Simulation summary

compound, symmetry, case, theory, remark, result, lab value
ScGaN₂, #156, -, PET-MAD-S 1.6 (machine-learned potential), without LO-TO splitting, highest zone-center phonon frequency 644 cm-1, -
Ti₃VC₂N₂, #65, -, MACE-MPA-0 (machine-learned potential), -, formation energy -1.25 eV/atom, -
tantalum monophosphide, #109, uniaxial strain ∥ [001]: -2.4%, HISS+SOC, -, volume 15.3 Å³/atom, -
shcherbinaite (vanadia), -, biaxially strained by +1.5% in the (100) plane, r2SCAN+D3(BJ), -, "energy relative to the unstrained cell 2.149 meV/atom; mean in-plane stress, positive in tension 1.749 GPa", -
Nb₄CN₃, #25, -, LAK, -, volume 11.6 Å³/atom, -
SrAl2Se4, I422, -, PBEsol, -, bulk modulus 35 GPa, -
Be5Pt, F-43m, -2.4% biaxial strain in the (001) plane, r2SCAN, -, "energy relative to the unstrained cell 15.50 meV/atom; mean in-plane stress, positive in tension -12.20 GPa", -
TiRh₂Zn, #123, -, r2SCAN, -, "density of states within about 0.2 eV of the Fermi level 0.269 states/eV per atom; mean Fermi velocity 2.793 10⁵ m/s; Drude plasma energy (mean over directions) 2.421 eV; Drude plasma energy (in the basal plane) 2.845 eV; resistivity times mean free path, ρλ (mean over directions) 36.04 10⁻¹⁶ Ω m²; resistivity times mean free path, ρλ (in the basal plane) 27.08 10⁻¹⁶ Ω m²", -
MoAgGa2, P4/mmm, -, PET-OMAD-S (machine-learned potential), without LO-TO splitting, highest zone-center phonon frequency 232 cm-1, -
ZnTeO₄, #13, -, r2SCAN, -, lowest optical phonon at the zone centre (negative if imaginary) 114.4 cm⁻¹, -
Ba₂IrZnO₆, #225, -, MACE-MPA-0 (machine-learned potential), not the ground state, lowest optical phonon at the zone centre (negative if imaginary) 81.02 cm⁻¹, -
AlInN₂, #115, -, r2SCAN, -, transverse speed of sound in a polycrystal 3.933 km/s; elastic Debye temperature 558.4 K, -
Na₂HgSnSe₂S₂, #5, -, r2SCAN, -, volume 28.7 Å³/atom, -
GaB₂P₂Sb, #156, -, r2SCAN, -, hole mass (harmonic mean over directions) 0.229 m_e, -
Mg₅SeTe₄, #119, biaxially strained by -3% in the (001) plane, PBEsol, -, static dielectric constant 7.8, -
Pd₃WS₃Se₂, #8, -, PBEsol, -, volume 18.2 Å³/atom, -
Hf₂CrMn₃, #166, "+1.5% [11̄00] uniaxial strain, lateral dimensions fixed", MACE-MPA-0 (machine-learned potential), without LO-TO splitting, highest zone-center phonon frequency 332 cm-1, -
Hg₂Zn₃Se₄Te, #160, biaxially strained by +0.5% in the (0001) plane, r2SCAN, -, lattice constant a 4.230 Å; lattice constant c 51.73 Å; density 6.468 g/cm³; mean distance to the nearest neighbour 2.543 Å; shortest distance from Hg to its first shell of neighbours 2.644 Å; longest distance from Hg to its first shell of neighbours 2.660 Å, -
RuIrNiAl₃, #156, same cell size and shape as RuCoNiAl₃, HSE06, -, calculated band gap 0.00 eV, -
Zn₂Al₂Se₅, #164, -, r2SCAN+D3(BJ), without LO-TO splitting, highest zone-center phonon frequency 478 cm-1, -
Ta₃W₅, #123, -, r2SCAN, -, resistivity from phonons at 300 K (in the basal plane) 4.393 μΩ cm; resistivity from phonons at 300 K (along c) 7.123 μΩ cm; electron-phonon coupling constant λ 0.199; electrons' mean free path at 300 K 20.83 nm, -
trilithium nitride, #221, -, LDA, without LO-TO splitting, highest zone-center phonon frequency 710 cm-1, -
SrRuZnH₆, #160, same cell size and shape as SrRuCdH₆, r2SCAN, -, lowest optical phonon at the zone centre (negative if imaginary) -61.17 cm⁻¹, -
Pb5Si2C, P3m1, -, LAK, doubtful, density of states within about 0.2 eV of the Fermi level 0.354 states/eV per atom, -
BaSeSO₆, #146, "(0001) plane strained biaxially by +1.6%, remaining dimensions unchanged", rVV10, without LO-TO splitting, highest zone-center phonon frequency 1166 cm-1, -
calcium metavanadate, #12, biaxially strained by -4.5% in the (001) plane, PBEsol, doubtful: two programs disagree under PBEsol, volume 14.1 Å³/atom, -
Ta3Pd, Pm-3n, -, LDA, -, density of states within about 0.2 eV of the Fermi level 1.061 states/eV per atom; shear modulus (Hill average) 97.55 GPa; Young's modulus (Hill average) 257.1 GPa; elastic constant C11 450.2 GPa; elastic constant C12 127.8 GPa; elastic constant C44 68.84 GPa, -
Mg₂ZnO₃, #139, "+2.4% [110] uniaxial strain, lateral dimensions fixed", HSE06, -, calculated band gap 4.17 eV, -
CaBi₂O₄, #12, -, r2SCAN+D3(BJ), -, mean distance from Ca to its 7 nearest neighbours 2.493 Å, -
diindium sulfide, #164, -, PET-OMAD-S (machine-learned potential), -, volume 24.5 Å³/atom, -
hexagonal zinc monoselenide, -, -, PBEsol, -, elastic constant C33 124.2 GPa; elastic constant C44 23.33 GPa; Poisson's ratio (Hill average) 0.312; longitudinal speed of sound in a polycrystal 4.390 km/s; transverse speed of sound in a polycrystal 2.293 km/s; elastic Debye temperature 270.9 K, "ZnSe (F-43m): longitudinal speed of sound = 4.37 km/s, transverse speed of sound = 2.46 km/s, Debye temperature = 276 K (calorimetric, T→0 limit from published cryogenic heat capacities); ZnSe (zinc blende, F-43m): Poisson's ratio = 0.28"
InAl₂P₃, #119, biaxially strained by +1% in the (001) plane, PBEsol, -, "energy relative to the unstrained cell 1.494 meV/atom; mean in-plane stress, positive in tension 1.085 GPa", -